Simulation summary

PBEsol predicts that Bi-IV (Cmce) (-1.6% biaxial strain in the (001) plane) has a density of states within about 0.2 eV of the Fermi level of 0.572 states/eV per atom, an energy relative to the unstrained cell of 3.706 meV/atom and a mean in-plane stress, positive in tension of -1.247 GPa.

PBEsol gives Au1 Pd1 Sn8 (C222) (+1.6% uniaxial strain along [010]) a density of states within about 0.2 eV of the Fermi level of 0.400 states/eV per atom, an energy relative to the unstrained cell of 1.192 meV/atom and a uniaxial stress, positive in tension of 0.843 GPa.

LDA predicts that MnP-type VAs (Pnma) (+3% biaxial strain in the (010) plane, other dimensions held) has a density of states within about 0.2 eV of the Fermi level of 0.699 states/eV per atom.

PBEsol predicts that C2 W1 Zr1 (P-6m2) (+2.4% biaxial strain in the (0001) plane, other dimensions held) has a density of states within about 0.2 eV of the Fermi level of 0.664 states/eV per atom, a mean Fermi velocity of 2.927 10⁵ m/s, an energy relative to the unstrained cell of 24.81 meV/atom and a mean in-plane stress, positive in tension of 14.10 GPa.

PBE gives Mo1 Nb1 S3 (P21/m) (+0.75% shear strain between [001] and [010]) a density of states within about 0.2 eV of the Fermi level of 0.360 states/eV per atom, an energy relative to the unstrained cell of 0.165 meV/atom and a shear stress of 0.436 GPa.

PBE gives Nb4AsP3 (C2) (+1.5% biaxial strain in the (001) plane) (remark: doubtful) a density of states within about 0.2 eV of the Fermi level of 0.137 states/eV per atom.

r2SCAN predicts that Ag4 Ca1 Sb2 (R-3m) has a density of states within about 0.2 eV of the Fermi level of 0.127 states/eV per atom.

PBEsol gives Ba1 Cu1 Fe1 O5 Y1 (P4mm) (+2.4% biaxial strain in the (001) plane) a density of states within about 0.2 eV of the Fermi level of 0.254 states/eV per atom, a spin polarisation near the Fermi level of 11.11 %, a largest spin moment on one atom of 3.468 μB, an energy relative to the unstrained cell of 15.13 meV/atom and a mean in-plane stress, positive in tension of 8.130 GPa.

optB88-vdW predicts that S1 Se1 Te2 Zr2 (P3m1) (+2% uniaxial strain along [1-100]) (remark: doubtful) has a density of states within about 0.2 eV of the Fermi level of 0.178 states/eV per atom.

r2SCAN predicts that Al1 B1 N1 Sb1 (Cm) (-2.25% uniaxial strain along [010], other dimensions held) has a density of states within about 0.2 eV of the Fermi level of 0.260 states/eV per atom, an energy relative to the unstrained cell of 6.266 meV/atom and a uniaxial stress, positive in tension of -5.219 GPa.

PW91 gives F6 Nb1 Zr1 (Fm-3m) (-3% biaxial strain in the (001) plane) a density of states within about 0.2 eV of the Fermi level of 0.896 states/eV per atom.

SCAN gives MnFeNi6 (P4/mmm) a density of states within about 0.2 eV of the Fermi level of 0.441 states/eV per atom, a spin polarisation near the Fermi level of -30.68 % and a largest spin moment on one atom of 3.612 μB.

PBE gives Ba2 F3 N3 Zr2 (P4mm) (remark: doubtful: the k-mesh, or the interpolation on it, may be too coarse) a density of states within about 0.2 eV of the Fermi level of 0.138 states/eV per atom.

PBEsol predicts that half-Heusler MnPtSn (F-43m) (+1% biaxial strain in the (111) plane) has a density of states within about 0.2 eV of the Fermi level of 0.622 states/eV per atom, a mean Fermi velocity of 5.067 10⁵ m/s, a spin polarisation near the Fermi level of -21.22 %, a largest spin moment on one atom of 3.638 μB, an energy relative to the unstrained cell of 1.473 meV/atom and a mean in-plane stress, positive in tension of 1.373 GPa. In the lab, unstrained MnPtSn (cubic half-Heusler, F-43m) shows an ordered moment of 3.52 μB (for Mn, 2 K, powder neutron diffraction).

GFN1-xTB (tight binding) gives C1 Ge1 Si2 (P3m1) (at 6 GPa) a density of states within about 0.2 eV of the Fermi level of 0.069 states/eV per atom.

LDA gives Mo1 Ti1 (Pm-3m) a density of states within about 0.2 eV of the Fermi level of 1.614 states/eV per atom and a mean Fermi velocity of 4.422 10⁵ m/s.